DFT results

We ran PBE on Zr₇C₃N₄ in C2/m (biaxially strained by +1.6% in the (001) plane) and found that its density of states within about 0.4 eV of the Fermi level is 0.275 states/eV per atom, its energy relative to the unstrained cell is 9.647 meV/atom and its mean in-plane stress, positive in tension is 7.669 GPa. As measured, unstrained ZnTe (F-43m) has a volume of 28.22 Å³/atom (diffraction). We ran PET-OMat-S (machine-learned potential) on ZnTe in F-43m (+0.5% biaxial strain in the (110) plane) and found that its volume is 30 Å³ per atom. Experiment gives unstrained GeBi2Te4 (R-3m) a band gap of 0.18 eV. We ran HSE06 on GeBi2Te4 in R-3m (-1% biaxial strain in the (0001) plane) and found that its calculated band gap is 1.0 eV. When B2 ruthenium monoaluminide (ε_[001] = +1.6%, uniaxial) is calculated with revPBE, the lowest optical phonon at the zone centre (negative if imaginary) is 299.6 cm⁻¹.